DFT results

## triclinic Sn4Se7S (P1)
LDA results
effective mass of electrons: 0.15 m₀

## ZnIn2S4 (I41/amd)
PBEsol results
theoretical max. energy gap near E_F: 1.271 eV
theoretical E_LUMO − E_HOMO: 1.271 eV
measured: ZnIn2S4 (hexagonal, P63mc): band gap 2.4 eV (powder, UV-vis diffuse reflectance)

## hexagonal palladium nickel silicide (PdNiSi) (P-62m)
SCAN results
DOS near E_F (about ±0.4 eV): 0.258 states/eV per atom

## Na6PbO5 (I4mm), (100) surface, 7.8 Å film
optB88-vdW results
ionization potential (IP): 3.92 eV

## orthorhombic hafnium zirconium oxide (HfZr3O8) (Pmm2), neutral vacant O site (site 6 of 6), 24-atom cell, from the pure elements
PBEsol results
formation enthalpy: 6.00 eV

## InAlPAs (P3m1), neutral As vacancy (site 3 of 3), 36-atom cell
rVV10 results
remark: doubtful
net μ_spin per cell: 0.332 Bohr magnetons
largest single-site spin moment (m_max): 0.022 Bohr magnetons

## orthorhombic Ga4PN2As (Amm2)
PBEsol results
lattice constant a: 3.538 angstrom
length of lattice vector b: 7.132 angstrom
c lattice constant: 10.07 angstrom
ρ: 5.395 g cm⁻³
mean NN distance: 2.110 angstrom
mean P–neighbor distance (4 nearest neighbors): 2.302 angstrom

## cubic potassium sodium aluminum fluoride (K2NaAlF6) (Fm-3m), Pb incorporated on the Na sublattice, 1 in 4
LDA results
remark: doubtful: the moment doesn't fit the electron count, so bands are partly filled on this k-mesh
net μ_spin per cell: 0.864 Bohr magnetons
largest single-site spin moment (m_max): 0.295 Bohr magnetons

## (110) chalcopyrite MgGeAs2 surface, 4.2 Å film
LDA results
ionization potential (IP): 5.47 eV

## rhombohedral zirconium tantalum carbide (ZrTaC2) (R-3m), neutral vacant Zr site, 28-atom cell, from the pure elements
PBE results
remark: doubtful: it includes the strain energy of another functional's geometry
formation enthalpy: 6.03 eV

## MgO (Fm-3m)
revTPSS results
volume per atom: 9.4 A^3/atom
measured: volume 9.28 Å³/atom (77 K, diffraction)

## HfNbO4 (I-4m2), (100) surface, 7.9 Å film
PBEsol results
mean NN distance: 1.949 angstrom
vertical distance between the film's topmost and bottommost nuclei: 6.701 angstrom
shortest interatomic distance: 1.857 angstrom